{"compound": "SrCa5O6", "space_group": "C2/m, monoclinic", "method": "HSE", "calculated E_g^dir [eV]": 5.490, "reciprocal of the direction-averaged inverse hole effective mass [m_e]": 0.851}
{"compound": "Hf2TiTe6", "space_group": "P-3m1", "system": "-2% biaxial strain in the (0001) plane", "method": "rVV10", "mean density of states in a window of roughly ±0.2 eV centred on E_F [states/eV per atom]": 0.389, "strain energy per atom [meV atom⁻¹]": 6.620, "average in-plane stress (tensile positive) [GPa]": -1.651}
{"compound": "Te", "space_group": "R-3, rhombohedral", "system": "at 1.5 GPa", "method": "HSE", "unit-cell parameter a [Å]": 12.19, "c-axis length [Å]": 4.691, "mass per unit volume [g/cm³]": 6.317, "average nearest-neighbor distance [Å]": 2.804, "shortest Te–X distance (X in the first shell) [Å]": 2.804, "maximum distance from Te to its first-shell neighbors [Å]": 3.461, "experimental value": "Te (A8, P3121) at ambient pressure: density 6.23 g/cm³ (X-ray)"}
{"compound": "ordered Rb0.75K0.25I", "space_group": "Cmmm, orthorhombic", "method": "HSE", "calculated E_g^dir [eV]": 4.843}
{"compound": "HfS2Br2", "space_group": "P-1, triclinic", "method": "r²SCAN+D3(BJ)", "calculated energy band gap [eV]": 1.90}
{"compound": "PtTe", "space_group": "Cmcm, orthorhombic", "method": "BEEF-vdW", "mean density of states in a window of roughly ±0.2 eV centred on E_F [states/eV per atom]": 0.455, "average v_F [10⁵ m/s]": 7.470, "intraband plasma frequency ω_p (isotropic average) [eV]": 5.880, "direction-averaged ρλ [10⁻¹⁶ Ω m²]": 12.71}
{"compound": "Nb6Cr", "space_group": "C2/m", "system": "+1% uniaxial strain along [100]", "method": "vdW-DF-cx", "mean density of states in a window of roughly ±0.2 eV centred on E_F [states/eV per atom]": 1.285, "strain energy per atom [meV atom⁻¹]": 0.559, "uniaxial stress σ (positive in tension) [GPa]": 1.055}
{"compound": "ReFeB2", "space_group": "Amm2", "method": "SCAN", "remark": "doubtful: it includes the strain energy of another functional's geometry", "formation energy per atom [eV/atom]": -0.19}
{"compound": "MgAgBi", "space_group": "P6_3mc, hexagonal", "method": "SevenNet-0 (machine-learned potential)", "remark": "without LO-TO splitting", "highest Γ-point phonon frequency [1/cm]": 140}
{"compound": "Zr2CN", "space_group": "P3m1, trigonal", "method": "PET-MAD-S 1.6 (machine-learned potential)", "volume per atom [Å^3/atom]": 12.6}
{"compound": "ZnGa2Se4", "space_group": "P-42m, tetragonal", "method": "HSE", "remark": "without LO-TO splitting", "highest Γ-point phonon frequency [1/cm]": 274, "experimental value": "ZnGa2Se4 (alloy, I-42m): highest zone-centre phonon 265.3 cm⁻¹ (Raman)"}
{"compound": "SrAgGaN", "space_group": "P4/nmm, tetragonal", "method": "r²SCAN", "mass per unit volume [g/cm³]": 6.094, "average nearest-neighbor distance [Å]": 2.213, "unit-cell parameter a [Å]": 3.922, "c-axis length [Å]": 9.893, "avg. NN distance at the Ag site (8 neighbors) [Å]": 2.732}
{"compound": "Cd4Hg2Se4TeS", "space_group": "Cm, monoclinic", "method": "HSE12", "calculated E_g^dir [eV]": 0.956}
{"compound": "KNa2POS3", "space_group": "Cm, monoclinic", "method": "r²SCAN", "reciprocal of the direction-averaged inverse hole effective mass [m_e]": 1.279}
{"compound": "Ta2NbMoP4", "space_group": "P3m1, trigonal", "method": "r²SCAN", "phonon-induced electrical resistivity parallel to the basal plane at 300 K [uOhm cm]": 29.97, "ρ_c (phonon-limited, 300 K) [uOhm cm]": 29.50, "λ": 0.206, "electron mean free path at 300 K [nm]": 10.36}
{"compound": "cubic perovskite KTaO3", "method": "LDA", "relative permittivity ε_r (electronic contribution, averaged over directions)": 5.524, "direction-averaged n(0)": 2.350, "refractive index difference n_e − n_o": 0.000, "experimental value": "electronic permittivity 4.3 (single crystal, infrared reflectivity), refractive index 2.24 (cubic perovskite, at 633 nm, 298 K)"}
{"compound": "LaAuAgGe2", "space_group": "I-4m2", "method": "r²SCAN+D3(BJ)-ATM", "formation energy per atom [eV/atom]": -0.60}
{"compound": "monoclinic ZrMo2O8", "space_group": "C2/c, monoclinic", "system": "-1.6% uniaxial strain along [010]", "method": "r²SCAN", "maximum distance from Mo to its first-shell neighbors [Å]": 2.059, "average lateral strain [%]": 0.430}
{"compound": "SnMoS3Te", "space_group": "P3m1, trigonal", "method": "HSE06+D3(BJ)", "bulk modulus K [GPa]": 46}
{"compound": "Au4ZrS4", "space_group": "I-42m, tetragonal", "method": "GGA-PBEsol", "volume per atom [Å^3/atom]": 21.8}
{"compound": "NaAg2ScCl6", "space_group": "R-3, rhombohedral", "system": "+2% uniaxial strain along [1-100]", "method": "r²SCAN", "remark": "without LO-TO splitting", "highest Γ-point phonon frequency [1/cm]": 283}
{"compound": "NbAu4", "space_group": "I4/m, tetragonal", "system": "-1.6% uniaxial strain along [001]", "method": "SCAN", "mean density of states in a window of roughly ±0.2 eV centred on E_F [states/eV per atom]": 0.868}
{"compound": "ZrRuI6", "space_group": "P31m", "method": "r²SCAN+rVV10", "lowest zone-centre optic mode frequency (negative when imaginary) [1/cm]": 37.45}
{"compound": "CaPt3P", "space_group": "I4mm, tetragonal", "method": "GGA-PBEsol", "lowest zone-centre optic mode frequency (negative when imaginary) [1/cm]": 93.00, "phonon-induced electrical resistivity parallel to the basal plane at 300 K [uOhm cm]": 57.38, "ρ_c (phonon-limited, 300 K) [uOhm cm]": 29.93, "λ": 0.537, "electron mean free path at 300 K [nm]": 3.482}